Computed values

[PBEsol] LaScPd2Ga2 (P-3m1): volume = 19.4 Å³/atom
[TM] fluorite-type SnO2: volume = 11.1 Å³/atom; vs experiment: SnO2 (P42/mnm): volume = 11.91 Å³/atom (diffraction)
[r2SCAN] V2Co3Rh3 (R-3m), 1 + 1 superlattice: volume = 12.2 Å³/atom
[PBEsol] ZnInAsS (R3m): volume = 23.9 Å³/atom
[r2SCAN] AmI3 (P6_3/m): volume = 39.6 Å³/atom
[r2SCAN] delafossite CuAlO2 (R-3m): volume = 9.9 Å³/atom; vs experiment: volume = 10.04 Å³/atom (diffraction)
[r2SCAN] CoCu2Ni2 (I4mm): volume = 10.9 Å³/atom
[PET-MAD-S 1.6 (machine-learned potential)] ordered SrAl0.5In0.5Bi2 (P4/mmm), 1 + 1 superlattice: volume = 30.3 Å³/atom
[PBEsol] ordered PbSe0.5S0.5 (P4/mmm), 3 + 3 superlattice: volume = 27.1 Å³/atom
[BEEF-vdW] NbMoS4 (R3m), 1 + 1 superlattice: volume = 20.1 Å³/atom
[PBEsol] MnCoFe2 (P4/mmm), 4 + 4 superlattice: volume = 10.8 Å³/atom
[HSE06] LaNbO4 (Cmc2_1): volume = 13.6 Å³/atom; vs experiment: LaNbO4 (C2/c): volume = 13.85 Å³/atom (diffraction)
[PBEsol] TiPdSi (Pnma): volume = 14.4 Å³/atom
[HSE06] SrCaVO3 (P2/c), 2 + 2 superlattice (remark: not the ground state): volume = 13.3 Å³/atom
[r²SCAN+rVV10] HfWSi (Pnma): volume = 16.3 Å³/atom
[r2SCAN] TiNbPd4Al2 (P-6m2), 1 + 1 superlattice: volume = 15.9 Å³/atom